Computed values

intermetallic ScPdSn (P-62c) | Meep, on r²SCAN | extinction ratio of the wire grid at 365 nm 31.7 dB | wire-grid polarizer transmittance at 365 nm 66 %
CsNa2Be6(BO3)5 (C2) | r2SCAN meta-GGA | average volume per atom 11.2 Å3/atom [experiment: volume = 11.24 Å³/atom (293 K, diffraction)]
Mn3CrSe6 (manganese chromium selenide) (R-3) | Boltzmann equation in r²SCAN (remark: without scattering by electrons or spins; metallic, and in good metals electrons carry most of the heat; the lattice part leaves out scattering by electrons, so may be too high) | κ_L anisotropy (max/min) at 300 K from the r²SCAN phonon BTE 1.24 | lattice thermal conductivity along the least conductive direction at 300 K (BTE, r2SCAN) 1.70 W/mK | BTE-calculated mean phonon thermal conductivity κ_ph at 300 K using the r²SCAN functional 1.98 W/mK
strontium yttrium tantalate (Sr2YTaO6) (I4/m) | HSE06 hybrid DFT | theoretical E_g 5.47 eV [experiment: Sr2YTaO6 (P21/c): optical gap = 4.7 eV (at room temperature, from the onset of optical absorption)]
intermetallic Pd2Ag2Zn (I4/mmm) | r2SCAN meta-GGA | theoretical E_g 0.00 eV
ordered CdSe0.2S0.8 (Cmc21) | r2SCAN meta-GGA | theoretical E_g 1.50 eV
InSbTe2 (R3m) | Boltzmann equation in the hybrid HSE06+D3 (remark: relaxed again to a volume 10% smaller than its try's) | HSE06 BTE fraction of phonon thermal conductivity arising from intermode tunneling at 300 K 14.00 % | average phonon linewidth-to-frequency ratio at 300 K from the Boltzmann transport equation with HSE06 3.97 %
argutite (germanium dioxide) | a calculation of effective masses (r²SCAN on HSE06's structure, without spin-orbit coupling) | magnitude of the exchange splitting of the conduction band edge 0.00 eV | energy separation to the next conduction band at the CBM 4.14 eV | minimum energy spacing between the highest and second-highest valence bands near the band edge 0.72 eV | lowest hole effective mass in any crystal direction 1.22 m_e | maximum eigenvalue of the hole effective-mass tensor 1.90 m_e | depth of the highest opposite-spin valence state below the valence band maximum 0.00 eV